Computed values

## B2 VRu in Pm-3m, -3% biaxial strain in the (111) plane, other dimensions held
HISS results
density of states within about 0.2 eV of the Fermi level: 0.948 states/eV per atom
mean Fermi velocity: 4.852 10⁵ m/s
energy relative to the unstrained cell: 43.02 meV/atom
mean in-plane stress, positive in tension: -22.52 GPa

## LaAu2Sn2 in P21/m, monoclinic
r2SCAN results
density: 10.44 g/cm³
mean distance to the nearest neighbour: 2.816 Å
lattice constant a: 4.683 Å
lattice constant b: 4.695 Å
lattice constant c: 11.15 Å
β of the conventional cell: 91.20 °

## elemental rhodium in P63/mmc, hexagonal, biaxial ε_∥ = -2%, (0001) plane
HSE03 results
density of states within about 0.2 eV of the Fermi level: 1.149 states/eV per atom

## gallium orthoniobate in C2/m, monoclinic, biaxial ε_∥ = +1.5%, (001) plane
HSE06 results
theoretical band gap: 5.1 eV

## HfRhPdAg in Pmmm
optPBE-vdW results
theoretical band gap: 0.0 eV

## HfRh2Ni in P4/mmm
SevenNet-l3i5 (machine-learned potential) results
elastic constant C44: 66.78 GPa
Poisson's ratio (Hill average): 0.354
longitudinal speed of sound in a polycrystal: 4.672 km/s
transverse speed of sound in a polycrystal: 2.219 km/s
elastic Debye temperature: 302.6 K

## Ca2CdSbBi in Cmc21, orthorhombic, in the unit cell of Ca2MgSbBi
r2SCAN results
mean distance to the nearest neighbour: 3.029 Å
mean distance from the Cd site to its 4 nearest neighbours: 2.930 Å

## VAu7 in Fm-3m, on the lattice of VRh7
HISS results
density of states within about 0.2 eV of the Fermi level: 0.284 states/eV per atom
spin polarisation near the Fermi level: -5.86 %
largest spin moment on one atom: 2.477 μB

## h-boron nitride in P63/mmc, hexagonal, applied [11-20]–[0001] shear of +2.4%
rVV10 results
theoretical smallest direct gap: 4.496 eV
measured: BN (hexagonal layered, P63/mmc): smallest direct gap = 6.36 eV (film, 300 K, photocurrent excitation spectroscopy)

## TaPt5 in C2/m, -1.5% biaxial strain in the (001) plane
MACE-MPA-0 (machine-learned potential) results
volume: 16 Å³ per atom

## NbIrCuAl in F-43m, cubic
PET-OMat-S (machine-learned potential) results
volume: 15 Å³ per atom

## BaPt3Ga2 in P6/mmm, hexagonal
PBEsol results
resistivity times mean free path, ρλ (along c): 7.638 10⁻¹⁶ Ω m²
Poisson's ratio (Hill average): 0.301
longitudinal speed of sound in a polycrystal: 4.148 km/s
transverse speed of sound in a polycrystal: 2.214 km/s
elastic Debye temperature: 277.6 K

## SrHfPd2 in P4/mmm, tetragonal
SevenNet-l3i5 (machine-learned potential) results
bulk modulus: 78 GPa

## BaIr2Ru in R3m, rhombohedral
PBEsol results
elastic constant C13: 16.78 GPa
elastic constant C33: 138.5 GPa
elastic constant C44: 12.84 GPa
Poisson's ratio (Hill average): 0.325

## Ag2CuIn in F-43m, cubic
r2SCAN results
density of states within about 0.2 eV of the Fermi level: 0.258 states/eV per atom
mean Fermi velocity: 13.72 10⁵ m/s
Drude plasma energy (mean over directions): 8.725 eV
resistivity times mean free path, ρλ (mean over directions): 8.955 10⁻¹⁶ Ω m²

## W3Mo in Pmm2
GAM results
energy of formation: 0.1 eV per atom

## In3GaTe2Se2 in Cm, monoclinic
PET-OMat-S+D3(BJ) (machine-learned potential) results
volume: 31 Å³ per atom

## magnesium orthogermanate in Fd-3m, cubic, +1.5% [001] uniaxial strain
PET-OMAD-S (machine-learned potential) results
lowest optical phonon at the zone centre (negative if imaginary): 183.2 cm⁻¹

## In3Al3P5Bi in Cm, monoclinic
HISS results
mean electron mass: 0.20 electron masses

## TaW3Mo2 in Cmm2, orthorhombic
SOGGA results
density of states within about 0.2 eV of the Fermi level: 0.434 states/eV per atom

## Ru2Co2Ni in P2/m, monoclinic, biaxial ε_∥ = -2%, (001) plane
r2SCAN results
theoretical band gap: 0.0 eV

## SrLi2GeS2Se2 in C2, -2% biaxial strain in the (001) plane
PBEsol results
remark: without LO-TO splitting
top optical phonon: 409 cm⁻¹

## Tl2In3Cl2Br3 in Cm, monoclinic
optB88-vdW results
remark: doubtful
mean electron mass: 0.31 electron masses

## Ti2Pt2GeSn in R3m, rhombohedral
LDA results
elastic Debye temperature: 315.6 K

## InSc2Zr in P4/mmm, tetragonal
PET-MAD-S 1.6 (machine-learned potential) results
lowest optical phonon at the zone centre (negative if imaginary): 99.77 cm⁻¹

## CrCuTe4 in P2/m, monoclinic, biaxial ε_∥ = +3%, (100) plane
HSE06 results
net moment: 0.5 μB per atom

## LaSc2Si3 in P4/mmm, tetragonal, in the unit cell of LaSc2Al3
LDA (VWN) results
density of states within about 0.2 eV of the Fermi level: 0.986 states/eV per atom

## Pb2ZnSe2Te in P-3m1, trigonal
LDA results
remark: without LO-TO splitting
top optical phonon: 155 cm⁻¹

## CsBaBr3 in R-3c, rhombohedral
HSE06 results
theoretical band gap: 5.5 eV

## ordered SrSe0.5Te0.5 in R-3m, rhombohedral
LDA results
energy relative to the P4/mmm structure: -26.83 meV/atom

## CdAl3N in Pm-3m, on the lattice of CdSc3N
HSE06 results
remark: without LO-TO splitting
top optical phonon: 165 cm⁻¹

## indium orthophosphate in I41/amd, tetragonal
PBEsol results
hole mass (harmonic mean over directions): 3.809 m_e
shear modulus (Hill average): 62.04 GPa
Young's modulus (Hill average): 163.6 GPa
elastic constant C11: 237.5 GPa
elastic constant C12: 39.74 GPa
elastic constant C13: 126.5 GPa